DFT results

Within r2SCAN+rVV10, (H3O)NO3·2H2O (space group P2_12_12_1) is found to have a volume of 8 Å³/atom. Measurements on (H3O)NO3·2H2O (P212121) find a volume of 8.54 Å³/atom (diffraction).
Within r²SCAN, Mg2ZrRh3 (space group P4/mmm) is found to have an interband ε2 (0.5 eV) of 60, an interband ε2 (0.75 eV) of 51, an interband ε2 (1 eV) of 37, an interband ε2 (1.25 eV) of 27, an interband ε2 (1.5 eV) of 22 and an interband ε2 (2 eV) of 16.
Within r2SCAN shifted to the HSE06 gap, Ti2Pt2GaSb (space group I-42d) is found to have a theoretical onset above band gap of 0.36 eV, an onset of direct absorption at 10 per μm of 2.13 eV, a direct absorption at 589 nm of 9.3 per μm and an efficiency of an ideal solar cell 0.5 μm thick by direct absorption of 20.7 %.
LaWB4 (space group Pbam) was studied in r²SCAN, where its gap slope with pressure equals -5.9 meV/GPa, its theoretical gap slope with log volume equals 1.19 eV, its theoretical least direct gap slope with log volume equals 0.61 eV and its hydrostatic bulk modulus equals 202 GPa.